Formula  Space group  System  Functional  Result  expt.
Ta2AlC MAX phase  P63/mmc  -  r2SCAN  bulk modulus K 208 GPa  bulk modulus 251 GPa (by compression in a diamond-anvil cell)
Cd4SeS3  P-43m, no. 215  -  r2SCAN+rVV10  density 5.02 g/cm³; energy relative to competing phases 6 meV per atom; cohesive energy 2.92 eV/atom  -
Pd6BH3  P31m, no. 157  -  r2SCAN  density 9.90 g/cm³; energy relative to competing phases 28 meV per atom; cohesive energy 3.92 eV/atom; electronic DOS g(E_F) 0.25 per eV per atom  -
Bi5Al2O12  C2/m, no. 12  -  r2SCAN, with independent particles  k (film, λ = 248 nm) 0.74; optical constant n of the film at a wavelength of 248 nm 2.60  -
V4CrC4  I4/m  -  r2SCAN  density 5.66 g/cm³; energy relative to competing phases -1 meV per atom; cohesive energy 6.39 eV/atom; electronic DOS g(E_F) 0.39 per eV per atom  -
PdIBr  P42/n, no. 86  -  r2SCAN  E_f -0.3 eV/atom  -
Li2CuBN2  P42/mnm, no. 136  -  HSE06  computed bandgap energy 3.3 eV  -
ZnBe5O6  P31m, no. 157  -  r2SCAN  E_f -2.7 eV/atom  -
Li3Pd2Be13  P-6m2, no. 187  (11-23) surface  PBEsol  surface energy per unit area 2.0 J m-2  -
β-GaO(OH)  Pmn21  -  r2SCAN  total magnetic moment per atom 0.0 μ_B/atom  -
Rb4Ge2Sb2OS7I2  P1, no. 1  -  HSE06  computed bandgap energy 2.9 eV  -
Cu3Ga  Pm-3m, no. 221  (110) surface  r2SCAN  WF 4.5 eV  -